C7H5CuN5O3 (P-1): theory against experiment

Volume: calculated: r2SCAN+rVV10 10.33 Å³/atom | measured: 11.12 Å³/atom (293 K, diffraction)